Calculated properties

crystal & symmetry & case & method & remark & result & measured \\
\hline
In$_{3}$Pd$_{2}$ & P-3m1 & - & PET-OMat-S (machine-learned potential) & - & volume 20.8 Å³/atom & - \\
Ga$_{3}$AlP$_{2}$Bi$_{2}$ & P3m1 & - & r2SCAN & - & formation energy -0.17 eV/atom & - \\
MgCsRbBrCl$_{3}$ & I4mm & - & WC & - & volume 30.9 Å³/atom & - \\
NiAgZn5 & P4/mmm & - & LDA & - & calculated band gap 0.00 eV & - \\
SiBr$_{2}$Cl & C2/m & under 1.5 GPa & HSE06+D3 & - & volume 29.7 Å³/atom & - \\
half-Heusler PdScSb & - & +1.5% biaxial strain parallel to (001) & r2SCAN & - & energy relative to the unstrained cell 4.581 meV/atom; mean in-plane stress, positive in tension 2.305 GPa & - \\
Ni$_{4}$PdCo & Cmmm & +2.25% biaxial strain parallel to (001) & LDA & - & calculated band gap 0.00 eV & - \\
Ni$_{4}$Fe & Immm & +1.5% biaxial strain parallel to (100) & HSE06 & - & density of states within about 0.2 eV of the Fermi level 0.376 states/eV per atom; spin polarisation near the Fermi level -34.43 %; largest spin moment on one atom 3.372 μB; energy relative to the unstrained cell 5.126 meV/atom; mean in-plane stress, positive in tension 4.466 GPa & - \\
CaBa$_{4}$Te$_{5}$ & R-3m & - & r²SCAN+SOC & doubtful: it includes the strain energy of another functional's geometry & formation energy -2.06 eV/atom & - \\
ReRh2 & Cmcm & +2% biaxial strain in the (010) plane, other dimensions held & r2SCAN & - & density of states within about 0.2 eV of the Fermi level 0.642 states/eV per atom; energy relative to the unstrained cell 26.29 meV/atom; mean in-plane stress, positive in tension 14.30 GPa & - \\
silica (SiO$_{2}$) & Cc & +1.6% biaxial strain parallel to (010) & BKS (force field) & doubtful: it relaxed to a cell whose proportions differ from the given one's by over 8% & volume 15.1 Å³/atom & unstrained SiO2 (Cc): volume 14.74 Å³/atom (diffraction) \\
PdMg$_{2}$O$_{4}$ & Cmmm & - & RPA@r²SCAN & - & formation energy -1.97 eV/atom & - \\
Al$_{2}$BP$_{3}$ & P3m1 & +3% [0001] uniaxial strain & rSCAN & - & calculated smallest direct gap 1.599 eV & - \\
Au3Sn6Bi2Sb & C2/m & - & r²SCAN+SOC & doubtful: it includes the strain energy of another functional's geometry & energy of mixing from AuSn2Sb and AuSn2Bi in the R-3m structure 3.694 meV/atom & - \\
NiPtCo$_{2}$ & I4/mmm & (100)-plane biaxial strain: -3%, cell clamped out of plane & r2SCAN & without LO-TO splitting & highest zone-center phonon 292 cm-1 & - \\
Al$_{4}$GaN$_{5}$ & I4/m & +1.5% [001] uniaxial strain & rSCAN & - & calculated band gap 3.94 eV & - \\